Compound; Symmetry; Case; Functional; Result; measured
IrCo₂Ni₈; C2/m, No. 12; -; PBEsol; "length of lattice vector a 12.68 Å; length of lattice vector b 3.493 Å; unit-cell parameter c 5.539 Å; ρ 10.93 g/cc; average nearest-neighbor distance 2.435 Å; lattice angle β of the conventional cell 105.0 degrees"; -
Zr₇In; Cmmm, No. 65; at 3 gigapascals; r2SCAN; "length of lattice vector a 6.457 Å; length of lattice vector b 12.93 Å; unit-cell parameter c 4.264 Å; ρ 7.029 g/cc; average nearest-neighbor distance 3.103 Å; Zr-site bond distance averaged over the first neighbor shell 3.301 Å"; -
InGa₆As₆Sb; R3m, No. 160; -; r2SCAN; "length of lattice vector a 4.100 Å; unit-cell parameter c 70.45 Å; ρ 5.365 g/cc; average nearest-neighbor distance 2.476 Å; min. As–1NN distance 2.445 Å; maximum first-shell bond length around arsenic 2.642 Å"; -
Sc₅Ag₄Zn; P4/mmm, No. 123; [110] axis strained uniaxially by -3%; r2SCAN; "length of lattice vector a 3.329 Å; unit-cell parameter c 17.53 Å; ρ 6.172 g/cc; average nearest-neighbor distance 2.896 Å; min. Zn–1NN distance 2.846 Å; maximum first-shell bond length around zinc 2.904 Å"; -
CdClI; P2₁/m, No. 11; [001] axis strained uniaxially by +3.6%; HSE06+D3; "length of lattice vector a 6.790 Å; length of lattice vector b 4.066 Å; unit-cell parameter c 7.204 Å; ρ 4.614 g/cc; average nearest-neighbor distance 2.783 Å; min. Cd–1NN distance 2.687 Å"; -
Sn₄PbGe₃Se₂Te₆; Pm, No. 6; -; PBEsol; "length of lattice vector a 7.465 Å; length of lattice vector b 4.288 Å; unit-cell parameter c 14.42 Å; ρ 6.659 g/cc; average nearest-neighbor distance 2.922 Å; lattice angle β of the conventional cell 99.88 degrees"; -
PbTiGeO₅; C2/c, No. 15; at 4 gigapascals; r2SCAN; "length of lattice vector a 6.772 Å; length of lattice vector b 9.073 Å; unit-cell parameter c 7.176 Å; ρ 6.685 g/cc; average nearest-neighbor distance 1.867 Å; maximum first-shell bond length around oxygen 1.996 Å"; -
MnFe8Pt; Cmmm; -; PBEsol; "length of lattice vector a 4.052 Å; length of lattice vector b 20.04 Å; unit-cell parameter c 2.859 Å; ρ 9.966 g/cc; average nearest-neighbor distance 2.414 Å"; -
Y₄N₃; R-3m, No. 166; -; r2SCAN; "length of lattice vector a 3.488 Å; unit-cell parameter c 34.58 Å; ρ 5.437 g/cc; average nearest-neighbor distance 2.384 Å; min. N–1NN distance 2.349 Å; maximum first-shell bond length around nitrogen 2.535 Å"; -
W4Ni; I4/m; -3% biaxial strain in the (001) plane; r2SCAN; "length of lattice vector a 6.641 Å; unit-cell parameter c 3.349 Å; ρ 17.86 g/cc; average nearest-neighbor distance 2.648 Å; min. Ni–1NN distance 2.673 Å; maximum first-shell bond length around nickel 2.673 Å"; -
ordered Hf₀.₅Zr₀.₂₅Ti₀.₂₅O₂; C2/m, No. 12; -; HSE06; "length of lattice vector a 9.490 Å; length of lattice vector b 6.315 Å; unit-cell parameter c 4.778 Å; ρ 7.239 g/cc; average nearest-neighbor distance 2.008 Å; lattice angle β of the conventional cell 90.01 degrees"; -
C₈H₆S₂; P2₁/c, No. 14; -; HSE06+D3; "length of lattice vector a 8.515 Å; length of lattice vector b 5.816 Å; unit-cell parameter c 8.224 Å; ρ 1.440 g/cc; average nearest-neighbor distance 1.195 Å; lattice angle β of the conventional cell 109.7 degrees"; a = 7.734, b = 5.729, c = 8.933 Å (single crystal, 133 K, single-crystal X-ray diffraction, on the paper's own axes)
NaCl; R3m, No. 160; under biaxial strain of +3% in the (11-20) plane; r2SCAN; "length of lattice vector a 4.466 Å; unit-cell parameter c 42.68 Å; ρ 1.638 g/cc; average nearest-neighbor distance 2.677 Å; min. Cl–1NN distance 2.672 Å; maximum first-shell bond length around chlorine 2.706 Å"; unstrained NaCl (rock salt, Fm-3m): density = 2.17 g/cm³
LuVPO; Pmma; -1% biaxial strain in the (100) plane; HSE06; "length of lattice vector a 5.663 Å; length of lattice vector b 4.070 Å; unit-cell parameter c 5.879 Å; ρ 6.689 g/cc; average nearest-neighbor distance 2.233 Å; min. Lu–1NN distance 2.086 Å"; -
KBiSSe; R3m; R3m order with 33% unlike pairs; HSE06; "length of lattice vector a 4.195 Å; unit-cell parameter c 22.73 Å; ρ 5.164 g/cc; average nearest-neighbor distance 2.968 Å"; -
Y₄ScSb₅; I4/m, No. 87; -; r2SCAN; "length of lattice vector a 9.721 Å; unit-cell parameter c 6.161 Å; ρ 5.758 g/cc; average nearest-neighbor distance 3.033 Å"; -
NbRe₂S₄Se₂; P3m1, No. 156; -; r²SCAN+D3(BJ); "length of lattice vector a 3.333 Å; unit-cell parameter c 18.75 Å; ρ 6.918 g/cc; average nearest-neighbor distance 2.453 Å"; -
Pt₄Ag₃Sn; I4/mmm, No. 139; under biaxial strain of -1.2% in the (110) plane; r2SCAN; "length of lattice vector a 4.144 Å; unit-cell parameter c 15.22 Å; ρ 15.53 g/cc; average nearest-neighbor distance 2.798 Å; min. Ag–1NN distance 2.787 Å; maximum first-shell bond length around silver 2.969 Å"; -
C6H2F4; P21/c; -; r²SCAN+D3(BJ); "length of lattice vector a 4.457 Å; length of lattice vector b 10.02 Å; ρ 1.906 g/cc; average nearest-neighbor distance 1.254 Å; lattice angle β of the conventional cell 107.0 degrees; min. F–1NN distance 1.340 Å"; a = 4.472, b = 10.285, c = 6.342 Å (single crystal, 135 K, single-crystal diffraction, on the paper's own axes)
Hf₂CS MAX phase; P6₃/mmc, No. 194; under biaxial strain of -2% in the (0001) plane; r2SCAN; "length of lattice vector a 3.306 Å; unit-cell parameter c 12.15 Å; ρ 11.58 g/cc; average nearest-neighbor distance 2.357 Å; min. C–1NN distance 2.264 Å; maximum first-shell bond length around carbon 2.264 Å"; unstrained Hf2CS (P63/mmc): a = 3.369, c = 12.017 Å (powder XRD)
rutile TiO₂; P4₂/mnm, No. 136; -; PBEsol; "length of lattice vector a 4.594 Å; unit-cell parameter c 2.943 Å; ρ 4.270 g/cc; average nearest-neighbor distance 1.944 Å"; a = 4.594, c = 2.958 Å (rutile, 298 K), density = 4.2 g/cm³ (rutile)
Sr₂ZrIrO₆; C2/m, No. 12; -; r2SCAN; "length of lattice vector a 9.844 Å; length of lattice vector b 5.677 Å; unit-cell parameter c 5.738 Å; ρ 7.054 g/cc; average nearest-neighbor distance 2.116 Å; lattice angle β of the conventional cell 125.5 degrees"; -
Ta₂MoGe₂Si₄; C2, No. 5; at 12 gigapascals; r2SCAN; "length of lattice vector a 4.675 Å; length of lattice vector b 8.178 Å; unit-cell parameter c 6.506 Å; ρ 9.555 g/cc; average nearest-neighbor distance 2.525 Å; min. Mo–1NN distance 2.526 Å"; -
C₁₅H₁₀O₂; P-1, No. 2; at 2 gigapascals; r²SCAN+D3(BJ); "length of lattice vector a 3.548 Å; length of lattice vector b 9.069 Å; unit-cell parameter c 14.42 Å; ρ 1.646 g/cc; average nearest-neighbor distance 1.147 Å; maximum first-shell bond length around oxygen 1.235 Å"; C15H10O2 (P-1): a = 3.89, b = 9.384, c = 14.852 Å (single crystal, 296 K, single-crystal X-ray diffraction, on the paper's own axes)
Ti₂ZnGa; P4/mmm, No. 123; -; r2SCAN; "length of lattice vector a 4.003 Å; unit-cell parameter c 3.827 Å; ρ 6.251 g/cc; average nearest-neighbor distance 2.769 Å; min. Zn–1NN distance 2.769 Å; maximum first-shell bond length around zinc 2.830 Å"; -
Hf2TiSiO8; P2/m; at 3 GPa; r2SCAN; "length of lattice vector a 4.581 Å; length of lattice vector b 3.026 Å; unit-cell parameter c 9.203 Å; ρ 7.303 g/cc; average nearest-neighbor distance 1.904 Å; min. Hf–1NN distance 2.016 Å"; -
87R-SiC; -; [1-100] axis strained uniaxially by +1.5%; HSE06; "length of lattice vector a 3.106 Å; unit-cell parameter c 218.4 Å; ρ 3.204 g/cc; average nearest-neighbor distance 1.886 Å; min. Si–1NN distance 1.886 Å; maximum first-shell bond length around silicon 1.899 Å"; "unstrained SiC (84R, R3m): a = 3.073, c = 211.12 Å; unstrained SiC (moissanite (hexagonal), P63mc): density = 3.2 g/cm³"
Ta16Cu2Au2AlGa3; I422; at 4.5 GPa; r2SCAN; "length of lattice vector a 8.892 Å; unit-cell parameter c 10.10 Å; ρ 15.19 g/cc; average nearest-neighbor distance 2.595 Å; min. Al–1NN distance 2.500 Å; maximum first-shell bond length around aluminum 2.676 Å"; -
ordered Hf₀.₅Ti₀.₅SeTe; P-3m1, No. 164; -; rev-vdW-DF2; "length of lattice vector a 3.720 Å; unit-cell parameter c 12.63 Å; ρ 7.016 g/cc; average nearest-neighbor distance 2.727 Å"; -
LiFeI₄; P2/m, No. 10; FM ordering; r²SCAN+rVV10; "length of lattice vector a 7.081 Å; length of lattice vector b 4.037 Å; unit-cell parameter c 7.096 Å; ρ 4.919 g/cc; average nearest-neighbor distance 2.785 Å; lattice angle β of the conventional cell 108.3 degrees"; -
NbW7; P4/mmm; +2.4% uniaxial strain along [110]; r2SCAN; "length of lattice vector a 4.542 Å; unit-cell parameter c 6.321 Å; ρ 17.57 g/cc; average nearest-neighbor distance 2.763 Å; min. W–1NN distance 2.760 Å; maximum first-shell bond length around tungsten 2.774 Å"; -
Sc₃Zr₂Co₂; C2/m, No. 12; at 12 gigapascals; r2SCAN; "length of lattice vector a 10.67 Å; length of lattice vector b 3.131 Å; unit-cell parameter c 8.047 Å; ρ 5.937 g/cc; average nearest-neighbor distance 2.506 Å; min. Co–1NN distance 2.469 Å"; -